Calculated properties

According to r2SCAN+rVV10, Ba3CrTe5 in P63/mcm has a cell volume per atom of 33.4 Å³ per atom.

As measured, CaGaSiH (P3m1) has a volume of 17.26 Å³/atom (diffraction). At the r2SCAN+rVV10 level, CaGaSiH in #156 shows a cell volume per atom of 16.8 Å³ per atom.

According to r2SCAN+rVV10, Sb2SeS2 in Cm has a cell volume per atom of 29.4 Å³ per atom.

According to r2SCAN+rVV10, Ba$_2$AsI in #166 has a cell volume per atom of 41.2 Å³ per atom.

According to r2SCAN meta-GGA, LiCeCuP$_2$ in #156 has a cell volume per atom of 18.1 Å³ per atom.

According to r2SCAN+rVV10, TlSbP$_2$Se$_6$ in #4 has a cell volume per atom of 27.0 Å³ per atom.

According to r2SCAN meta-GGA, KMoF$_3$ in #140 has a cell volume per atom of 18.2 Å³ per atom.

According to r2SCAN+rVV10, MoOCl$_4$ in #2 has a cell volume per atom of 23.7 Å³ per atom.

According to r2SCAN meta-GGA, BaSrPtH$_6$ in #55 has a cell volume per atom of 13.2 Å³ per atom.

At the DFT (PBE) level, LiCo$_2$Ga$_4$ in #139 shows a cell volume per atom of 13.8 Å³ per atom.

At the r2SCAN meta-GGA level, Ag2PtCl6 (silver hexachloroplatinate) in P-31m shows a cell volume per atom of 22.3 Å³ per atom.

At the r2SCAN meta-GGA level, LiMnCrF$_6$ in #102 shows a cell volume per atom of 11.4 Å³ per atom.

When GeI2 (P-6m2) is measured, the volume is 32.94 Å³/atom (diffraction). At the rev-vdW-DF2 level, CdI2-type GeI$_2$ in #164 shows a cell volume per atom of 35.7 Å³ per atom.

Experimentally, Cs2LiAl3F12 (R-3m) has a volume of 13.71 Å³/atom (diffraction). At the r2SCAN0 level, Cs$_2$LiAl$_3$F$_{12}$ in #212 shows a cell volume per atom of 13.2 Å³ per atom.

Experimentally, AgIO4 (I41/a) has a volume of 14.51 Å³/atom (diffraction). At the r2SCAN+rVV10 level, scheelite-type AgIO$_4$ shows a cell volume per atom of 13.8 Å³ per atom.

At the r2SCAN meta-GGA level, La$_4$CoCd in #216 shows a cell volume per atom of 29.0 Å³ per atom.

According to r2SCAN meta-GGA, Li$_2$MgV$_3$O$_8$ in #212 has a cell volume per atom of 10.1 Å³ per atom.

According to r2SCAN+U+rVV10, MnCO3·H2O in P2_1/c, monoclinic has a cell volume per atom of 8.9 Å³ per atom.

At the r2SCAN meta-GGA level, CrAl$_6$ in #149 shows a cell volume per atom of 15.1 Å³ per atom.

According to r2SCAN+rVV10, Cs$_2$PtI$_2$Cl$_4$ in #139 has a cell volume per atom of 31.9 Å³ per atom.

According to r2SCAN meta-GGA, BaThOs4P4 in P4/mmm has a cell volume per atom of 18.7 Å³ per atom.

According to r2SCAN+rVV10, NbMo$_3$Be$_3$ in #187 has a cell volume per atom of 13.0 Å³ per atom.

In the lab, CuWO4 (P-1) shows a volume of 11.10 Å³/atom (diffraction). At the DFT (PBE) level, CuWO$_4$ in #2 shows a cell volume per atom of 12.0 Å³ per atom.

At the r2SCAN meta-GGA level, NaCoGeO$_4$ in #74 shows a cell volume per atom of 10.3 Å³ per atom.